Simulation summary

With TPSS, we obtain for orthorhombic PbSi₇C₂Ge₆ (Imm2) (remark: doubtful: it includes the strain energy of another functional's geometry) a formation enthalpy of 0.40 eV per atom.
With PET-MAD-S 1.6 (machine-learned potential), we obtain for rhombohedral Nb₂AlC (R-3m) (+3% biaxial strain parallel to (0001), zero out-of-plane strain) (remark: without LO-TO splitting) a highest-frequency Γ mode without LO–TO splitting of 598 cm-1.
Calculations on orthorhombic ordered Mg₀.₈Zn₀.₂S₀.₄Se₀.₆ (Imm2) with DFT-HSE06 yield a calculated minimum direct band gap of 3.606 eV.
Calculations on trigonal SrMgAu₂Sn₂ (P-3m1) (using the SrMgAu₂Ga₂ cell parameters) with DFT-HSE06 yield a calculated band-gap energy of 0.00 eV.
Calculations on orthorhombic Ga₃AsSb₂ (Pmm2) with PET-OMat-S+D3(BJ) (machine-learned potential) yield a formation enthalpy of -0.14 eV per atom.
With DFT-HSE06, we obtain for monoclinic Mg₃ZnHg₂O₆ (Pm) a ρ_calc of 7.394 g/cm³, an average nearest-neighbor distance of 2.037 Å, a cell parameter a of 5.411 Å, a lattice parameter b of 3.125 Å, a lattice parameter c of 8.632 Å and a conventional-cell β of 102.1 degrees.
Calculations on tetragonal TiW₂Ga (P4/mmm) with AM05 yield a calculated band-gap energy of 0.00 eV.
Calculations on tetragonal BeZn₂CdTe₄ (P-42m) with PET-OMat-S (machine-learned potential) yield a stiffness matrix element C44 of 28.52 GPa, a Poisson's ratio from the Hill-averaged bulk and shear moduli of 0.291, a polycrystalline longitudinal sound velocity of 3.662 km s⁻¹, an isotropic aggregate VS of 1.989 km s⁻¹ and a θD^el of 214.4 K.
Experiment gives VIr (Cmmm) a volume of 13.67 Å³/atom (diffraction). With SG4, we obtain for α-VIr (Cmmm) a volume of 13.4 A^3/atom.
With PET-OMAD-S (machine-learned potential), we obtain for tetragonal RhCu₄Al₅ (P4/m) (remark: doubtful: it relaxed to a cell whose proportions differ from the given one's by over 8%) a lowest Γ-point phonon frequency excluding acoustic modes (imaginary reported as negative) of 99.99 cm-1.
With DFT (LDA), we obtain for tetragonal Ba₂SrNa (P4mm) (using the Ba₂SrCa cell parameters) a mean density of states in a window of roughly ±0.2 eV centred on EF of 1.123 states/eV per atom and a mean magnitude of the group velocity on the Fermi surface of 2.819 10⁵ m/s.
With DFT-PBEsol, we obtain for cubic PdAl₂ (Fm-3m) (strained +6.75% in shear between [110] and [001]) a mean density of states in a window of roughly ±0.2 eV centred on EF of 0.384 states/eV per atom, a mean magnitude of the group velocity on the Fermi surface of 10.34 10⁵ m/s, an energy difference ΔE with respect to the unstrained lattice of 8.867 meV/atom and a τ of 2.649 GPa.
With DFT-r2SCAN, we obtain for Mg5Se2Te3 (I-4m2) (+0.8% uniaxial strain along [001]) a cell parameter a of 4.429 Å, a lattice parameter c of 31.22 Å, a ρ_calc of 3.590 g/cm³, an average nearest-neighbor distance of 2.695 Å, a minimum first-shell distance around Se of 2.607 Å and a first-shell Se bond distance (max.) of 2.615 Å.
With MACE-MPA-0 (machine-learned potential), we obtain for cubic ordered Ti₀.₅Zr₀.₅Mo₂ (F-43m) (remark: without LO-TO splitting) a highest-frequency Γ mode without LO–TO splitting of 230 cm-1.
With DFT-r2SCAN, we obtain for tetragonal SrMgPdGe₂ (I-4m2) (remark: without LO-TO splitting) a highest-frequency Γ mode without LO–TO splitting of 282 cm-1.
Calculations on InGaY2N4 (R3m) (+2.4% uniaxial strain along [11-20]) with DFT-PBEsol (remark: doubtful) yield a total (electronic + ionic) dielectric constant of 14.3.